{"compound": "triclinic SbNOF₆", "space_group": "P1", "method": "r2SCAN+rVV10", "magnetic moment [μB per atom]": 0.0}
{"compound": "cubic AgI", "space_group": "F-43m", "system": "carriers: holes", "method": "full matrix elements in PBEsol, on HSE06's bands", "hole mobility calculated with full matrix elements [cm²/Vs]": 43}
{"compound": "cubic RuPo₂", "space_group": "Pa-3", "system": "temperature: 600, bands: hse06, doping: 21", "method": "r2SCAN's bands fitted to HSE06's (with spin-orbit coupling)", "band gap (+) or band overlap (−) of the band structure used, in HSE06 with SOC [eV]": 0.44}
{"compound": "rhombohedral Bi₇BaRb₆O₂₁", "space_group": "R-3", "method": "r2SCAN", "RMS Fermi velocity vF,rms [10⁵ m/s]": 4.17, "Drude plasma frequency for E ∥ a [eV]": 1.79, "ωp,b [eV]": 1.79, "plasma frequency ωp along c [eV]": 2.12}
{"compound": "hexagonal PdTe", "method": "the bands' velocities (r2SCAN, with PBEsol's spin-orbit correction)", "plasma energy ħω_p (r2SCAN) [eV]": 5.31}
{"compound": "monoclinic Ta₂SmLaO₈", "space_group": "C2", "method": "r2SCAN", "B0 [GPa]": 146}
{"compound": "LiPdBe4", "space_group": "F-43m", "system": "spin-orbit: if heavy", "method": "phonons alone in r2SCAN, at 300 K", "phonon-limited electrical resistivity at 300 K [μΩ-cm]": 12.30, "r2SCAN electron mean free path at 300 K, including any spin-orbit correction [nm]": 8.6}
{"compound": "trigonal NiPbAg₄O₆", "space_group": "P312", "method": "r2SCAN+U", "volume [Å³/atom]": 14}
{"compound": "monoclinic CdHg₂S₃", "space_group": "C2", "method": "HSE06", "theoretical band gap Eg [eV]": 2.5}
{"compound": "orthorhombic MgK₂GeO₄", "space_group": "Pca2₁", "system": "temperature: 300", "method": "Boltzmann equation in PET-MAD, on a structure that the potential relaxed and DFT didn't", "mean frequency-normalised phonon linewidth at 300 K from MLIP-based Boltzmann transport [%]": 9.60}
{"compound": "tetragonal Cr₃N₂", "space_group": "I4/mmm", "method": "r2SCAN", "ρ [g/cm³]": 6.14, "E_compound − E_competing phases [meV/atom]": 83, "cohesive energy Ec [eV/atom]": 4.61, "density of states at the Fermi level [per eV per atom]": 0.10}
{"compound": "monoclinic Ag₄SrP₁₂", "space_group": "P2₁/c", "system": "temperature: 300", "method": "Boltzmann equation in PET-MAD, on a structure that the potential relaxed and DFT didn't", "direction-averaged lattice thermal conductivity at 300 K from the phonon BTE with a machine-learning interatomic potential [W m⁻¹ K⁻¹]": 0.52, "maximum directional lattice thermal conductivity κ_lat at T = 300 K (BTE with MLIP force constants) [W m⁻¹ K⁻¹]": 0.69, "lattice thermal conductivity along the least conductive direction at 300 K (BTE, machine-learned potential) [W m⁻¹ K⁻¹]": 0.29, "ratio of maximum to minimum directional lattice thermal conductivity at 300 K from the Boltzmann transport equation with a machine learning interatomic potential": 2.36, "direction-averaged LTC in the isotopically pure limit at 300 K (MLP-based phonon BTE) [W m⁻¹ K⁻¹]": 0.52, "mean frequency-normalised phonon linewidth at 300 K from MLIP-based Boltzmann transport [%]": 4.07}
{"compound": "cubic Sc₂N₄S", "space_group": "Fd-3m", "method": "r2SCAN", "B0 [GPa]": 228}
{"compound": "hexagonal Hf₃Sc₂BP₃", "space_group": "P6₃/mcm", "system": "(10-12) surface plane", "method": "PBEsol", "surface energy σ [J/m^2]": 1.6}
{"compound": "monoclinic VO₂F", "space_group": "C2/m", "method": "r2SCAN+U+rVV10", "magnetic moment [μB per atom]": 0.0}
{"compound": "monoclinic CaLiN", "space_group": "P2₁/c", "method": "r2SCAN", "theoretical band gap Eg [eV]": 2.1}
{"compound": "ThRu3C", "space_group": "Pm-3m", "system": "(221) surface", "method": "r2SCAN+rVV10", "WF [eV]": 4.0}
{"compound": "LiNbO2", "space_group": "P63/mmc", "system": "temperature: 300", "method": "r2SCAN", "largest eigenvalue of κ_lat (r2SCAN, phonon BTE, T = 300 K) [W m⁻¹ K⁻¹]": 27.53, "isotropic average of the lattice thermal conductivity tensor at 300 K without isotopic disorder (phonon Boltzmann equation, r2SCAN meta-GGA) [W m⁻¹ K⁻¹]": 20.39, "four-phonon scattering rate of heat-carrying phonons normalized to their total rate at 300 K (Boltzmann equation, r2SCAN functional) [%]": 16.4, "phonon MFP at 50% of cumulative κL at 300 K from the Boltzmann transport equation with r2SCAN [nm]": 21.9, "lattice thermal conductivity along the a axis at 300 K from the Boltzmann transport equation with r2SCAN [W m⁻¹ K⁻¹]": 27.53, "lattice thermal conductivity along the b axis at 300 K (BTE, r2SCAN) [W m⁻¹ K⁻¹]": 27.53}
{"compound": "tetragonal Bi₃SrBa₆F₈", "space_group": "P4/mmm", "system": "wavelength: 633, thickness: 10", "method": "PBEsol", "a* (+ red, − green)": 25, "b*": -13, "chroma in the L*a*b* color space": 28, "solar absorptance of a flat surface [%]": 55, "visible light transmission (VLT) at 10 nm film thickness [%]": 95, "spectral width of the hyperbolic region [eV]": 1.62}
{"compound": "K3Au2", "space_group": "P42/mnm", "method": "phonons alone in r2SCAN, at 300 K", "electron λ_mfp (300 K, r2SCAN) [nm]": 10.5}
{"compound": "Ba4SnP4", "space_group": "P-43n", "system": "temperature: 300", "method": "r2SCAN+rVV10", "largest eigenvalue of κ_lat (r2SCAN, phonon BTE, T = 300 K) [W m⁻¹ K⁻¹]": 1.55, "isotropic average of the lattice thermal conductivity tensor at 300 K without isotopic disorder (phonon Boltzmann equation, r2SCAN meta-GGA) [W m⁻¹ K⁻¹]": 1.56, "four-phonon scattering rate of heat-carrying phonons normalized to their total rate at 300 K (Boltzmann equation, r2SCAN functional) [%]": 5.6, "phonon MFP at 50% of cumulative κL at 300 K from the Boltzmann transport equation with r2SCAN [nm]": 121.2, "lattice thermal conductivity along the a axis at 300 K from the Boltzmann transport equation with r2SCAN [W m⁻¹ K⁻¹]": 1.55, "lattice thermal conductivity along the b axis at 300 K (BTE, r2SCAN) [W m⁻¹ K⁻¹]": 1.55}
{"compound": "cubic GaMg₃N", "space_group": "Pm-3m", "method": "r2SCAN, harmonic", "lowest optical phonon frequency ω_opt(Γ) in r2SCAN (< 0 if imaginary) [cm^-1]": 162, "highest zone-centre mode frequency from r²SCAN, neglecting LO–TO splitting [cm^-1]": 506, "ω_min at cell-doubling q-points (r2SCAN, negative if imaginary) [cm^-1]": 99, "frequency of the leading phonon instability in r²SCAN (negative, 0 if no mode is unstable) [cm^-1]": 0, "highest r2SCAN phonon frequency [cm^-1]": 514, "centre of gravity of the r²SCAN vibrational density of states [cm^-1]": 258}
{"compound": "LuScAl2O6", "space_group": "Ibca", "method": "r2SCAN", "volume [Å³/atom]": 11}
{"compound": "cubic MgLi₂Si", "space_group": "F-43m", "system": "temperature: 300", "method": "Boltzmann equation in r2SCAN", "lattice thermal conductivity (κxx + κyy + κzz)/3 at 300 K in r2SCAN [W m⁻¹ K⁻¹]": 3.34, "lowest principal lattice thermal conductivity at 300 K from the phonon Boltzmann equation with r2SCAN force constants [W m⁻¹ K⁻¹]": 3.34, "κL,max/κL,min at 300 K (r2SCAN, BTE)": 1.00, "⟨Γ/ω⟩ (phonon BTE, r2SCAN, 300 K) [%]": 6.10, "fractional contribution of intermode tunnelling to κph at T = 300 K from the phonon Boltzmann equation in r2SCAN [%]": 17.00}
{"compound": "MoRe4B3", "space_group": "Cmcm", "method": "r2SCAN", "volume [Å³/atom]": 11}
{"compound": "tetragonal AuCo₃Fe₈", "space_group": "P4/mmm", "system": "(113) surface plane", "method": "r2SCAN", "surface energy σ [J/m^2]": 2.3}
{"compound": "cubic RbAsCl₆", "space_group": "F-43m", "system": "(311) surface plane", "method": "r2SCAN+rVV10", "remark": "may be polar", "surface energy σ [J/m^2]": 0.2}
{"compound": "cubic In₃Ir₃Ge₄", "space_group": "Im-3m", "system": "(110) surface plane", "method": "r2SCAN", "surface energy σ [J/m^2]": 1.1}
{"compound": "monoclinic W₂HfO₈", "space_group": "P2", "system": "(111) surface plane", "method": "r2SCAN", "surface energy σ [J/m^2]": 0.7}
{"compound": "Cu9Au5", "space_group": "R-3m", "method": "r2SCAN", "magnetic moment [μB per atom]": 0.0}
{"compound": "Ga3AlN4", "space_group": "I-42m", "method": "HSE06", "theoretical lowest direct bandgap [eV]": 3.63, "theoretical band gap in the presence of spin-orbit coupling [eV]": 3.62, "ρ [g/cm³]": 5.45, "E_compound − E_competing phases [meV/atom]": 14, "experimental value": "Ga3AlN4 (alloy, P63mc): band gap 3.95 eV (film, 106 nm, 300 K, spectroscopic ellipsometry)"}
{"compound": "trigonal AlYN₂", "space_group": "P3₁21", "method": "r2SCAN", "B0 [GPa]": 166}